Formula; Symmetry; Case; Theory; Remark; Result; measured
monoclinic Pb3TeSeI2; Cm; -; SevenNet-0 (machine-learned potential); -; lowest zone-centre optic mode frequency (negative when imaginary) 28.46 cm^-1; -
orthorhombic TiFe2Si3; Cmmm; -; GGA-PBEsol; -; lowest zone-centre optic mode frequency (negative when imaginary) 129.1 cm^-1; -
Rb2CdPbTe4; I-42m; -; GGA-PBEsol; -; lowest zone-centre optic mode frequency (negative when imaginary) 26.75 cm^-1; -
tetragonal Pb4CdS5; I4/mmm; -; GGA-PBEsol; -; "lowest zone-centre optic mode frequency (negative when imaginary) -51.64 cm^-1; photon energy at which the absorption coefficient reaches 10 μm⁻¹ 1.613 eV; optical reflectivity at a wavelength of 589 nm 47.39 %; refractive index n (λ = 589 nm) 5.059; Im(ñ) at 589 nm 1.323; refractive index n (λ = 193 nm) 1.133"; -
Co3CuInSn; P3m1; -; SevenNet-l3i5 (machine-learned potential); -; lowest zone-centre optic mode frequency (negative when imaginary) 94.18 cm^-1; -
C2H6Zn; P21/c; at 2 GPa; rVV10; -; lowest zone-centre optic mode frequency (negative when imaginary) 66.97 cm^-1; -
monoclinic Li2GeSe3; Cc; -; PET-OMAD-S (machine-learned potential); -; lowest zone-centre optic mode frequency (negative when imaginary) 41.12 cm^-1; -
21H-SiC; -; +1.5% biaxial strain parallel to (0001); GGA-PBEsol; -; "lowest zone-centre optic mode frequency (negative when imaginary) 44.05 cm^-1; ⟨ε∞⟩ 7.242; direction-averaged n(0) 2.691; birefringence (ne − no) 0.015"; "unstrained SiC (6-layer polytype, P63mc): size of the birefringence = 0.043 (at 589 nm, Thibault's sodium-light value); unstrained SiC (phase not stated): electronic permittivity = 6.6, refractive index = 2.654"
hexagonal RbPbP; P63mc; -; PET-MAD-S 1.6+D3(BJ) (machine-learned potential); -; lowest zone-centre optic mode frequency (negative when imaginary) 35.08 cm^-1; -
monoclinic C10H2I2O2S2; P21/c; at 4.5 GPa; r2SCAN+D3(BJ); -; lowest zone-centre optic mode frequency (negative when imaginary) 12.79 cm^-1; -
rhombohedral CsIO3; R3m; -2.4% (0001) biaxial strain, out-of-plane dimension fixed; BLYP; -; lowest zone-centre optic mode frequency (negative when imaginary) 69.06 cm^-1; -
rhombohedral BaSrHf2O6; R3m; -; r2SCAN meta-GGA; doubtful; lowest zone-centre optic mode frequency (negative when imaginary) -113.1 cm^-1; -
Al4As3Sb; P-4m2; -; GFN1-xTB (tight binding); -; lowest zone-centre optic mode frequency (negative when imaginary) -35.10 cm^-1; -
rhombohedral Nb4W2RuCu; R-3m; -; GGA-PBEsol; -; lowest zone-centre optic mode frequency (negative when imaginary) 110.4 cm^-1; -
VRu7; P-6m2; -; GGA-PBEsol; -; lowest zone-centre optic mode frequency (negative when imaginary) 129.5 cm^-1; -
hexagonal CaAuAs; P-6m2; -; r2SCAN meta-GGA; -; lowest zone-centre optic mode frequency (negative when imaginary) 31.23 cm^-1; -